Calculated properties

Calculations on SnPbSSe (space group R-3m, No. 166) with DFT-r2SCAN yield a volume of 27.0 Å³/atom.
Calculations on CuIn (space group P6₃/mmc, No. 194) with DFT-HSE06 yield a volume of 19.2 Å³/atom.
Calculations on Sn₂CuAuPd₄ (space group Amm2, No. 38) with DFT (LDA) yield a volume of 15.5 Å³/atom.
With SevenNet-l3i5 (machine-learned potential), we obtain for ZrNi2Si2 (space group I4/mmm) (-1.2% biaxial strain in the (001) plane) a volume of 13.7 Å³/atom. As measured, unstrained ZrNi2Si2 (I4/mmm) has a volume of 13.61 Å³/atom (diffraction).